Calculated properties

Ti2Si [I4/mcm, no. 140] / MS-B86bl / calculated energy gap 0.0 eV
Ru [Im-3m] / GW (G0W0@PBE) / calculated energy gap 0.0 eV [lab value: Ru (P63/mmc): band gap = 0 eV (a metal, no gap)]
In2CoSn [F-43m, no. 216] / r2SCAN / calculated energy gap 0.0 eV
Si4H8N2S2 [C2/c, no. 15], (100) plane strained biaxially by -3%, remaining dimensions unchanged / HSE06 / calculated energy gap 4.3 eV
MgNa2SnSe4 [I-4], on the lattice of MgAg2SnSe4 / MN15 / calculated energy gap 4.2 eV
CrGa [Pm-3m, no. 221], +1.6% [111] uniaxial strain / PBEsol+DMFT / calculated energy gap 0.0 eV
BaLaAlO4 [Imma, no. 74] / HSE06 / calculated energy gap 3.5 eV
tetragonal strontium hafnium oxide, external pressure of 3 GPa / HSE06 / calculated energy gap 5.7 eV [lab value: SrHfO3 (cubic perovskite, Pm-3m) at ambient pressure: band gap = 6.1 eV]
Al5BNP3As2 [Pm, no. 6], (100) plane strained biaxially by +2%, remaining dimensions unchanged / HSE06 / calculated energy gap 0.7 eV
Li2CaPbCl6 [R3, no. 146], uniaxially strained by +3% along [0001], zero transverse strain / HSE06 / calculated energy gap 5.4 eV
HfZr2VS8 [C222, no. 21] / PBEsol+SOC / calculated energy gap 0.0 eV
C8H7BrO2Ru [P-1, no. 2] / GW (G0W0@r²SCAN) / calculated energy gap 4.9 eV
RuAl2 [I4/mmm, no. 139], +0.5% [001] uniaxial strain / SG4 / calculated energy gap 0.0 eV [lab value: unstrained RuAl2 (Fddd): band gap = 0.3 eV (polycrystal, 95% dense, Arrhenius fit of resistivity above 500 K)]
SrSnTi2O6 [R3] / LDA / calculated energy gap 2.0 eV
CdGeI4 [C2/m, no. 12] / GW (G0W0@HSE06) / calculated energy gap 3.2 eV
TiSiGe [Fdd2, no. 43], +2% [100] uniaxial strain / PBEsol / calculated energy gap 0.0 eV